First-principles data

Ta3Mg in P4/mmm, on the lattice of Ta3In by DFT-r2SCAN (remark: without LO-TO splitting) => highest optical phonon frequency at Γ 288 cm^-1
ZnPdCuMg in F$\bar{4}$3m, cubic by DFT-PBEsol (remark: without LO-TO splitting) => highest optical phonon frequency at Γ 291 cm^-1
TaLaO$_{4}$ in I4$_{1}$/a, tetragonal, +3.6% biaxial strain in the (001) plane by DFT-PBEsol (remark: without LO-TO splitting) => highest optical phonon frequency at Γ 791 cm^-1; vs experimental value: unstrained TaLaO4 (P21/c): highest zone-centre phonon = 832 cm⁻¹ (polycrystal, 97.5% dense, infrared reflectivity fit)
Si2Ge3C in Imm2, at 20 GPa by DFT-HSE06 (remark: without LO-TO splitting) => highest optical phonon frequency at Γ 776 cm^-1